PBEsol predicts that Pd₂CaAs₂ in I4/mmm (-4.5% biaxial strain in the (001) plane, other dimensions held) (remark: without LO-TO splitting) has a highest zone-center phonon frequency of 308 cm⁻¹.
HSEsol gives a sheet of SnGeS4 (+2% uniaxial strain in its plane, at right angles to a shortest lattice vector, other dimensions held) a theoretical band gap of 1.67 eV.
PBE+U gives AlGd₂Ge₃ in Pnma a volume of 21.8 Å³ per atom.
PBE predicts that GaIn₂AlN₄ in Cm (+1.5% shear strain between [010] and [100]) has a mean distance to the nearest neighbour of 1.991 Å, a shortest distance from Al to its first shell of neighbours of 1.887 Å and a longest distance from Al to its first shell of neighbours of 1.993 Å.
PW91 gives InBi (indium monobismuthide) in Fm3̄m a density of states within about 0.2 eV of the Fermi level of 0.683 states/eV per atom and a mean Fermi velocity of 10.60 10⁵ m/s.
PET-OMat-S (machine-learned potential) gives Mn5FeSn2 in Amm2 a formation energy of 0.09 eV per atom.
PBE predicts that a sheet of NbW2S5Se (-1.5% uniaxial strain along a shortest lattice vector) (remark: doubtful) has a work function of 5.74 eV.
GFN1-xTB (tight binding) predicts that SiGe in C2/c (at 1 GPa) has a volume of 22.8 Å³ per atom.
PBEsol predicts that ZnRu₂Ni in P4/mmm has a formation energy of 0.20 eV per atom.
PBE gives CaF2 in P42/mnm a formation energy of -3.87 eV per atom. As measured, CaF2 (Fm-3m) has a formation enthalpy of -1228 kJ/mol, or -4.2425 eV/atom (298 K).
LDA predicts that TiS₂ (titanium disulphide) in P3̄m1 (remark: without LO-TO splitting) has a highest zone-center phonon frequency of 390 cm⁻¹.
BLYP predicts that AlNiAg₂ in P3m1 (at 2.5 GPa) (remark: doubtful) has a mean Fermi velocity of 5.713 10⁵ m/s.
PET-OMat-S (machine-learned potential) gives V₂SeP in P6̄m2 a bulk modulus of 136 GPa.
SevenNet-l3i5 (machine-learned potential) gives CsPbI₃ (caesium lead triiodide) in I4/mcm (+1.2% uniaxial strain along [100]) an energy relative to the unstrained cell of 0.182 meV/atom and a uniaxial stress, positive in tension of 0.098 GPa.
PBE+D3(BJ) gives Sr₂KAsBr₂ in P6̄m2 an elastic constant C13 of 12.31 GPa, an elastic constant C33 of 55.05 GPa, an elastic constant C44 of 14.07 GPa, a Poisson's ratio (Hill average) of 0.275, a longitudinal speed of sound in a polycrystal of 3.516 km/s and a transverse speed of sound in a polycrystal of 1.959 km/s.
PBE gives CuKH₃ in I4/mcm a lattice constant a of 5.891 Å, a lattice constant c of 7.022 Å, a density of 2.880 g/cm³, a mean distance to the nearest neighbour of 1.849 Å, a shortest distance from H to its first shell of neighbours of 1.573 Å and a longest distance from H to its first shell of neighbours of 1.756 Å.
PBEsol gives an isolated sheet of Hf₃S₄Se₂ (-1.5% biaxial strain in its plane) an electron affinity of 5.12 eV.
PBEsol predicts that Fe3NiB4 in Pmn21 (+2.25% biaxial strain in the (100) plane) has a lattice constant a of 2.881 Å, a lattice constant b of 10.85 Å, a lattice constant c of 4.038 Å, a density of 7.089 g/cm³, a mean distance to the nearest neighbour of 1.942 Å and a shortest distance from B to its first shell of neighbours of 1.774 Å.
PBEsol gives an isolated sheet of ordered Hf₀.₅Zr₀.₅Se₂ an electron affinity of 5.16 eV.
LDA gives In2GaSb3 in Imm2 an elastic Debye temperature of 219.4 K.
PBEsol gives CuRh2O4 in Fd-3m a volume of 10.9 Å³ per atom. Experimentally, CuRh2O4 (I41/amd) has a volume of 10.76 Å³/atom (295 K, diffraction).
PBE+D3(BJ) gives Hf2CS2 in I4/mmm a volume of 19.7 Å³ per atom.
optB88-vdW gives GeSSe in P3m1 a bulk modulus of 35 GPa.
PBE gives hexagonal SnTi₃ a formation energy of -0.26 eV per atom.
PBE0 predicts that Al₂InYO₆ in R32 (-3% biaxial strain in the (0001) plane) has a theoretical band gap of 4.73 eV.
PBEsol predicts that Bi₂Sr₂O₄BrCl in Amm2 (-2.25% biaxial strain in the (001) plane, other dimensions held) (remark: doubtful) has a mean electron effective mass of 0.66 electron masses.
RPBE predicts that TiZr₆Te₂ in P6̄2m has a density of states within about 0.2 eV of the Fermi level of 0.914 states/eV per atom.
LDA gives TiGe in F4̄3m (on the lattice of SnGe) a theoretical band gap of 0.28 eV.
PET-OMAD-S (machine-learned potential) predicts that Sc₂LiNaSe₄ in P4/mmm has a volume of 20.4 Å³ per atom.
PBE predicts that β-Sn in I41/amd (-1.6% uniaxial strain along [110]) has a mean transverse strain of 0.485 %.
MACE-MPA-0 (machine-learned potential) gives Cu₃Mn₂ in I4/mmm (-0.5% uniaxial strain along [100]) an energy relative to the unstrained cell of 0.006 meV/atom and a uniaxial stress, positive in tension of -0.031 GPa.
LDA gives MoW₂NbSi₈ in P2/m (+2.25% biaxial strain in the (010) plane) a density of states within about 0.4 eV of the Fermi level of 0.215 states/eV per atom and a mean in-plane stress, positive in tension of 8.967 GPa.